Simulation summary

Calculations on monoclinic LaV₄Cu₃O₁₂ [C2/m] with r²SCAN yield a largest spin moment on one atom of 1.200 μB. Calculations on Tl2SeCl4Br2 [I4/mmm] (-3% biaxial strain in the (001) plane) with HSE06 (remark: doubtful) yield a hole mass (harmonic mean over directions) of 2.555 m_e. With PBEsol, we obtain for orthorhombic LaCo₂P [Cmmm] (spin polarization neglected) a density of states within about 0.4 eV of the Fermi level of 0.829 states/eV per atom and an energy relative to the ferromagnetic start of 1.56 meV per Co atom. With revTPSS, we obtain for tetragonal Ge₇Si [P-4m2] (+2% [100] uniaxial strain, lateral dimensions fixed) (remark: doubtful: the gap is so narrow that the bands may be crossed or inverted) a computed band gap of 0.03 eV. Calculations on trigonal Mg₃S₂Te [P-3m1] with HSE06 yield a volume of 20.2 Å³ per atom. Calculations on hexagonal NbMoSeTe₃ [P-6m2] with PET-OMAD-S (machine-learned potential) (remark: doubtful: it includes the strain energy of another functional's geometry) yield a formation energy of -0.46 eV per atom. Calculations on orthorhombic LiTcO₄ [Cmcm] with BLYP yield a volume of 14.7 Å³ per atom. Calculations on a two-dimensional structure of Zr₂S₃Se with r²SCAN-L yield a mean electron effective mass of 0.51 electron masses. With rigid-ion Morse (force field), we obtain for TiSi2O6 [C2] a volume of 14.4 Å³ per atom. With MEAM (force field), we obtain for trigonal CoCu₂ [P-3m1] (under biaxial strain of -1.5% in the (0001) plane) a volume of 11.5 Å³ per atom. With r²SCAN, we obtain for C-type Lu₂Si₂O₇ (at 4.5 GPa) a volume of 12.2 Å³ per atom. As measured, Lu2Si2O7 (C2/m) at ambient pressure has a volume of 12.51 Å³/atom (293 K, diffraction). With PBEsol+DMFT, we obtain for trigonal PbRh₂S₆ [P-31m] a computed band gap of 0.00 eV. Calculations on V2Fe3Co [P63/mmc] with N12 yield a density of states within about 0.4 eV of the Fermi level of 1.485 states/eV per atom, a spin polarisation near the Fermi level of 7.21 % and a largest spin moment on one atom of 0.869 μB. Calculations on Co2Pd2Cu [I4mm] with PBEsol yield a bulk modulus of 205 GPa. With r²SCAN, we obtain for monoclinic NaZrPO₅ [C2/c] (under biaxial strain of +1.2% in the (001) plane) a volume of 13.0 Å³ per atom. With mBEEF, we obtain for orthorhombic Mg₂PtPd₃ [Cmmm] (under biaxial strain of +1.5% in the (001) plane) a density of states within about 0.2 eV of the Fermi level of 0.426 states/eV per atom. Calculations on rhombohedral SrGeF [R-3m] (applied [1-100]–[11-20] shear of +6.75%) with PBEsol+D3 yield a mean electron effective mass of 0.07 electron masses. Calculations on monoclinic BaCF [C2/m] with r²SCAN yield a lattice constant a of 7.710 Å, a lattice constant b of 4.378 Å, a lattice constant c of 7.652 Å, a density of 4.345 g/cm³, a mean distance to the nearest neighbour of 2.186 Å and a β of the conventional cell of 94.81 °. With HSE06+D3, we obtain for monoclinic C₂H₆Zn [P2₁/c] (at 2 GPa) a computed smallest direct gap of 5.682 eV. With r²SCAN, we obtain for NaS [Cmce] a computed band gap of 2.17 eV. Calculations on cubic FeRu₇ [Fm-3m] (cell parameters taken from TiRu₇) with rSCAN yield a computed band gap of 0.00 eV. With PBEsol, we obtain for triclinic Cu₂HgSnSe₂Te₂ [P1] a density of states within about 0.4 eV of the Fermi level of 0.164 states/eV per atom. Calculations on hexagonal Ti₄AlC₂Se [P-6m2] with r²SCAN+rVV10 (remark: doubtful: it includes the strain energy of another functional's geometry) yield a formation energy of -1.01 eV per atom. With MS-B86bl, we obtain for cubic CoFeAs [F-43m] a volume of 13.0 Å³ per atom.